Computed values

WAlO4 (space group Cmmm), uniaxial strain ∥ [010]: +1.5% / HSE06 hybrid DFT / DOS near E_F (about ±0.2 eV): 0.056 states/eV per atom / E(ε) − E(0): 2.553 meV/atom / uniaxial stress σ (positive in tension): 5.436 GPa
Co5Al3 (space group Cmmm) / DFT (PBEsol) / mass density: 7.043 g/cm^3 / ⟨d_NN⟩: 2.416 Å / a: 5.654 Å / b: 7.918 Å / c: 3.956 Å / mean first-shell distance at the Al site: 2.481 Å
Mg3Ga2O6 (space group R3m) / r2SCAN+rVV10 / calculated band-gap energy: 3.25 eV
chalcopyrite copper aluminum ditelluride / r2SCAN meta-GGA / volume per atom: 27.4 Å^3/atom
Mo2AlN (space group P63/mmc) / r2SCAN+rVV10 / volume per atom: 12.6 Å^3/atom
KLaTi2O6 (space group Fm-3m) / DFT (PBEsol) / transverse acoustic velocity v_T in polycrystalline form: 4.655 km s⁻¹ / Debye temperature Θ_D from the average sound velocity: 677.2 K
BiTaSe4 (space group C2/m) / MS0 (remark: doubtful: it includes the strain energy of another functional's geometry) / E_f: -0.45 eV/atom
Au4Ga3Bi3 (space group P3m1) / DFT (PBEsol) / DOS near E_F (about ±0.2 eV): 0.389 states/eV per atom
Ge3Sn2Se2Te3 (space group C2/m) / HISS (remark: doubtful: the gap is so narrow that the bands may be inverted) / direction-averaged hole mass m_h (harmonic mean): 0.038 mₑ
α-PbO2-type germanium dioxide (space group Pbcn) / HSE06 hybrid DFT / calculated direct gap E_g,dir: 4.101 eV [experiment: GeO2 (rutile, P42/mnm): band gap = 4.6 eV (single crystal, spectroscopic ellipsometry)]
USbBi (space group P4/nmm), +3.6% biaxial strain in the (001) plane / DFT (PBEsol) / DOS near E_F (about ±0.4 eV): 2.389 states/eV per atom / maximum local spin moment: 2.087 μB / E(ε) − E(0): 37.82 meV/atom / average in-plane stress (tensile positive): 5.577 GPa
Hg4Mg3Se2Te5 (space group R3m) / r2SCAN meta-GGA / E_f: -0.60 eV/atom
PtCuGaAl (space group F-43m) / DFT (PBEsol) / volume per atom: 13.8 Å^3/atom
La2Ag3Ni (space group Pmm2) / BEEF-vdW / volume per atom: 24.4 Å^3/atom
CdS (cadmium sulfide) (space group P63mc) / DFT-LDA / effective mass of electrons: 0.12 mₑ [experiment: CdS (phase not stated): electron mass = 0.2 m_e (isotropic)]
C10H15N3O8 (space group P1) / HSE06+D3 / a: 5.272 Å / b: 7.640 Å / c: 8.374 Å / mass density: 1.652 g/cm^3 / ⟨d_NN⟩: 1.103 Å / d_min(N–first shell): 1.026 Å
Mo4Mn5CrNi2 (space group C2/m) / r2SCAN meta-GGA / mass density: 9.423 g/cm^3 / ⟨d_NN⟩: 2.446 Å / a: 7.980 Å / b: 4.617 Å / c: 8.360 Å / β angle of the conventional unit cell: 108.7 deg
AuSi4P2 (space group C2/m) / r2SCAN meta-GGA / DOS near E_F (about ±0.2 eV): 0.261 states/eV per atom
CaTl2Bi2 (space group I4/mmm) / r2SCAN meta-GGA / volume per atom: 33.7 Å^3/atom
hcp argon (space group P63/mmc) / PBEsol+D3(BJ) / volume per atom: 38.9 Å^3/atom
PdCu2Te6 (space group P-31m), (0001) biaxial strain, ε_∥ = +1.5%, ε_⊥ = 0 / r2SCAN-L / DOS near E_F (about ±0.2 eV): 0.554 states/eV per atom
Ca3SrNb2O9 (space group P-3m1) / DFT (PBEsol) / volume per atom: 14.8 Å^3/atom
Sc2MnPt9 (space group I4/mmm), I4/mmm ordered phase, 56% dissimilar pairs / PBEsol+DMFT / largest screened d-shell local moment in the paramagnetic phase: 3.992 μB / largest instantaneous d-electron local moment: 4.087 μB
monoclinic benzene (C6H6), external pressure of 0.5 GPa / HSE06+D3 / b: 5.475 Å / mass density: 1.188 g/cm^3 / ⟨d_NN⟩: 1.083 Å / d_min(H–first shell): 1.082 Å / longest H–neighbour distance in the first coordination sphere: 1.083 Å
SeO2Cl2 (space group Fdd2), external pressure of 8 GPa / BLYP+D3(BJ) (remark: doubtful: it relaxed to a cell whose proportions differ from the given one's by over 8%) / volume per atom: 16.9 Å^3/atom
perovskite-type Mn4C (space group Pm-3m), uniaxial strain ∥ [001]: +3.6% / r2SCAN meta-GGA (remark: doubtful) / volume per atom: 12.5 Å^3/atom
FeCo8 (space group I4/mmm), uniaxial [100] strain of +1.6%, laterally clamped / PET-OMat-S (machine-learned potential) / E(ε) − E(0): 2.694 meV/atom / uniaxial stress σ (positive in tension): 4.798 GPa
A15 V3Ge (space group Pm-3n) / RPA@r2SCAN / E_f: -0.38 eV/atom [experiment: formation enthalpy = -141.2 kJ/mol, or -0.3659 eV/atom (cubic, 298 K)]
SiTe2 (silicon ditelluride) (space group P21/c) / DFT (PBEsol) (remark: doubtful: it relaxed to a cell whose proportions differ from the given one's by over 8%) / effective mass of electrons: 0.75 mₑ
K2NiF4-type calcium orthogermanate, biaxially strained by +1.5% in the (100) plane / DFT (PBEsol) / calculated band-gap energy: 3.02 eV
Cs4Au2AsP (space group Amm2) / HSE06 hybrid DFT / a: 6.837 Å / b: 11.07 Å / c: 7.767 Å / mass density: 5.827 g/cm^3 / ⟨d_NN⟩: 3.054 Å / d_min(As–first shell): 2.512 Å
Cd2Zn4S5Te (space group P3), biaxially strained by -1.5% in the (0001) plane / r2SCAN meta-GGA / a: 6.841 Å / c: 6.600 Å / mass density: 4.806 g/cm^3 / ⟨d_NN⟩: 2.384 Å / d_min(Cd–first shell): 2.523 Å / longest Cd–neighbour distance in the first coordination sphere: 2.790 Å